First-principles data

## KAuUTe3 (Cmcm, No. 63)
r2SCAN+rVV10 results
volume per atom: 32.0 Å3/atom

## Fe2V4O13 (P21/c)
r2SCAN+U results
volume per atom: 14.8 Å3/atom
expt.: volume = 14.66 Å³/atom (diffraction)

## CaAlGe (Pnma, No. 62)
r2SCAN results
volume per atom: 21.7 Å3/atom

## Cs2NaUOF5 (I4mm)
r2SCAN+U results
volume per atom: 19.3 Å3/atom

## Rb2BiF7 (C2/c, No. 15)
r2SCAN results
volume per atom: 16.6 Å3/atom

## La8Ir3PdAu4 (R-3m, No. 166)
r2SCAN results
volume per atom: 28.1 Å3/atom

## La5Zn2 (Ibam, No. 72)
r2SCAN results
volume per atom: 30.3 Å3/atom

## Ti2ReZn (P4/mmm, No. 123)
r2SCAN results
volume per atom: 15.2 Å3/atom

## K4MgH6 (P4/mnc)
r2SCAN results
volume per atom: 19.4 Å3/atom

## FeAgZn4 (P4/mmm, No. 123)
r2SCAN results
volume per atom: 14.1 Å3/atom

## YGaAl (Pnma, No. 62)
r2SCAN results
volume per atom: 20.5 Å3/atom

## Hf2NbRh5 (Pbam)
r2SCAN results
volume per atom: 15.9 Å3/atom

## GdOs2Al2B (P4/mmm, No. 123)
r2SCAN results
volume per atom: 16.1 Å3/atom

## Sr2Cu2TeSF2 (P4mm)
r2SCAN results
volume per atom: 18.8 Å3/atom

## Cs4AuBr3 (Cmmm, No. 65)
r2SCAN+rVV10 results
volume per atom: 46.7 Å3/atom

## LaCuBi2 (P4/nmm, No. 129)
r2SCAN+rVV10 results
volume per atom: 26.4 Å3/atom